Computed values

Formula, Space group, Case, measured, Method, Remark, Result
ordered InP0.5Sb0.5, R3m, -, -, LAK, -, volume 31.8 Å³ per atom
ordered Sn0.75Si0.25O2, Cmmm, -, -, DFT-PBEsol, without LO-TO splitting, highest zone-center phonon frequency 781 cm⁻¹
Ti3Te4, C2/m, -1% isotropic strain within the (001) plane, -, DFT-PBE, -, longest distance from Ti to its first shell of neighbours 3.424 Å; strain normal to the (001) plane 0.543 %
Rb2Co6O7, Pnnm, -, -, PBE+U, -, volume 13.9 Å³ per atom
Sr2BiTaO6, P4/mmm, -, -, DFT-PBE, without LO-TO splitting, highest zone-center phonon frequency 740 cm⁻¹
cotunnite hafnium(IV) oxide, Pnma, -, HfO2 (phase not stated): smallest direct gap = 5.9 eV, DFT-PBE, -, calculated smallest direct gap 3.406 eV
LiInCo4Se8, F-43m, -, -, PET-OMat-S (machine-learned potential), -, volume 20.0 Å³ per atom
ZrTeO4, Cmmm, -, -, GW (G0W0@PBE), -, calculated smallest direct gap 2.441 eV
alpha-sodium aluminum dioxide, -, -, -, DFT-PBE, -, shear modulus (Hill average) 92.39 GPa; Young's modulus (Hill average) 225.1 GPa; elastic constant C11 312.0 GPa; elastic constant C12 89.62 GPa; elastic constant C13 38.60 GPa
Al2Cu, P4/mmm, -, "Al2Cu (I4/mcm): bulk modulus = 117 GPa (powder, equation of state fit)", DFT-PBEsol, -, bulk modulus 98 GPa
SbVSe4, -, "2D form, uniaxially strained in-plane by +0.8%, normal to a shortest lattice vector", -, DFT-PBEsol, -, work function 5.26 eV
CsBiO2, C2/c, -, -, AM05, without LO-TO splitting, highest zone-center phonon frequency 527 cm⁻¹
Pb2TiSnO6, P4/mmm, -, -, DFT (LDA), -, elastic constant C13 120.8 GPa; elastic constant C33 320.7 GPa; elastic constant C44 91.44 GPa
Hf3IrSi4, Pm, -, -, DFT (LDA), -, volume 15.5 Å³ per atom
SnO2 (tin(IV) oxide), P6222, under 6 GPa pressure, SnO2 (P42/mnm) at ambient pressure: volume = 11.92 Å³/atom (diffraction), DFT (LDA), -, volume 17.6 Å³ per atom
ordered W0.5Mo0.5Te2, -, 2D form, -, DFT (LDA), without LO-TO splitting, highest zone-center phonon frequency 292 cm⁻¹
MgBeSe2, R-3m, -, -, DFT-PBEsol, -, calculated band gap 0.92 eV
ordered Si2.5Ge0.5N4, Pm, -, -, DFT-PBEsol, -, calculated band gap 3.87 eV
TaAl, P-6m2, -, -, DFT (LDA), -, volume 16.4 Å³ per atom
ordered Sn0.0625Si0.4375Ge0.5, P-4m2, -, -, B3LYP, -, calculated smallest direct gap 1.479 eV
TiNbSi4, I4/mmm, -, -, AM05, -, calculated band gap 0.00 eV
ordered WSe1.25Te0.75, P3m1, -, -, PBE+D3(BJ), -, calculated smallest direct gap 0.586 eV
Na3CaLuSe4, P-43m, -, -, SevenNet-l3i5 (machine-learned potential), -, formation energy -1.25 eV per atom
TaW6, Fmmm, +2% isotropic strain within the (010) plane, -, EAM (force field), -, volume 16.5 Å³ per atom